Rb2CaSnO4 (I-4) by r2SCAN+rVV10 => net spin moment 0.0 μB per atom
CuZn₂InTe₂Se₂ (C2) by HSE06 with spin-orbit coupling => calculated bandgap 1.3 eV
MnFe₂Co₃ (P4/mmm) by DFT (r2SCAN) => net spin moment 2.3 μB per atom
IrPd₈Au₃Sn₁₂ (P2/m) by DFT (r2SCAN) => crystal density 10.25 g/cc, formation energy ΔE_cp relative to the most competing phases 14 meV per atom, cohesive energy (E_coh) 4.10 eV/atom, D(E_F) 0.39 per eV per atom
GeSb₃Te₆ (R3̄m) by r2SCAN+rVV10 => V/N 31 Å³/atom
Na₂SrTeI₂ (Ibam) by r2SCAN+rVV10 => electron band mass 0.77 mₑ
LaBi₂ (Cmce) by r2SCAN+rVV10 => formation enthalpy -0.9 eV/atom
Sc₄PbBi₃ (Pm3̄m) by r2SCAN+rVV10 => net spin moment 0.0 μB per atom
Ba3Ta5O15 (P4/mbm), (101) surface by DFT (r2SCAN) => surface energy γ 1.1 J m⁻²
CdP₂ (Pna2₁) by DFT (r2SCAN) => crystal density 4.13 g/cc, formation energy ΔE_cp relative to the most competing phases -45 meV per atom, cohesive energy (E_coh) 2.82 eV/atom; vs expt.: density = 4.19 g/cm³ (α, single crystal, directly measured density)
Zn2Be2TeSe3 (Pc) by DFT (r2SCAN) => crystal density 5.04 g/cc, formation energy ΔE_cp relative to the most competing phases 51 meV per atom, cohesive energy (E_coh) 3.32 eV/atom
CdZn₂O₃ (R3m) by hybrid DFT (HSE06) => calculated smallest valence-to-conduction band separation at the same k-point 1.50 eV, calculated band gap including spin-orbit coupling 1.44 eV
Mg15Ti16RuO48 (R3) by DFT (r2SCAN) => shear modulus μ 94 GPa, E 240 GPa
Ti3V2Re4Pd (P4/mmm), (111) surface by DFT (r2SCAN) => surface energy γ 3.1 J m⁻²
NaBiS2 (C2/c) by HSE06 with spin-orbit coupling => HSE06 direct–fundamental gap difference including SOC 0.05 eV, HSE06 band gap reduction due to spin-orbit coupling 0.70 eV
LiNbO3-type ZnSnO₃ by the study of doping limits (r2SCAN, against HSE06's band edges) => p-type dopability limit above the valence band edge 1.83 eV, n-type Fermi-level pinning position below the conduction band edge -0.84 eV
BaPd (P6₃/mmc), compare: structure by DFT (PBEsol) => V_PBEsol 36.51 Å³/atom, E_form at the PBEsol level -0.457 eV/atom
Li₅TlO₄ (P4₂/nmc) by DFT (r2SCAN) => net spin moment 0.0 μB per atom
BaSrSF₂ (I4mm) by DFT (r2SCAN) => V/N 21 Å³/atom
Hf₂W₃Al (P6₃/mmc), (101̄2) surface by DFT (r2SCAN) => work function 4.0 eV
SbTe2 (C2/m) by r2SCAN+rVV10 => crystal density 6.28 g/cc, formation energy ΔE_cp relative to the most competing phases 38 meV per atom, cohesive energy (E_coh) 2.67 eV/atom, D(E_F) 0.14 per eV per atom
K₂Ca₇ (P3̄m1) by r2SCAN+rVV10 => formation enthalpy 0.0 eV/atom
Cu(NO₃)₂ (Pmn2₁) by r2SCAN+U+rVV10 => V/N 12 Å³/atom; vs expt.: volume = 12.92 Å³/atom (diffraction)
Na₂Ba₃H₄SBr₂ (I4/mmm) by HSEsol => calculated smallest valence-to-conduction band separation at the same k-point 3.50 eV, crystal density 3.95 g/cc, formation energy ΔE_cp relative to the most competing phases 59 meV per atom
MoAs (P6̄m2), (112̄2) surface by DFT (r2SCAN) => surface energy γ 1.7 J m⁻²
Mo₁₆Co₁₆Ga₁₅ (I4̄3m) by DFT (r2SCAN) => bulk elastic modulus 198 GPa
Mn₂Co₈Pt₁₀B (R3̄m), (101̄1) surface by DFT (r2SCAN) => surface energy γ 1.7 J m⁻²
BeGa₂₃Nb₅PO₄₈ (P1) by DFT (r2SCAN) => shear modulus μ 78 GPa, E 203 GPa
LiZn₂InS₄ (I4̄) by r2SCAN+rVV10 => shear modulus μ 26 GPa, E 68 GPa
AgCdBeAlS₄ (Pc) by r2SCAN+rVV10 => formation enthalpy -0.9 eV/atom
Zn₇AuTa₁₆O₄₈ (C2/m), (111) surface by DFT (r2SCAN) => surface energy γ 1.3 J m⁻²
NiFeTi₂O₆ (P1̄) by r2SCAN+U => largest atom-resolved magnetic moment 3.41 μB, saturation magnetic polarisation J_s 0.00 T, lowest energy among non-FM spin configurations, referenced to FM -2 meV per magnetic atom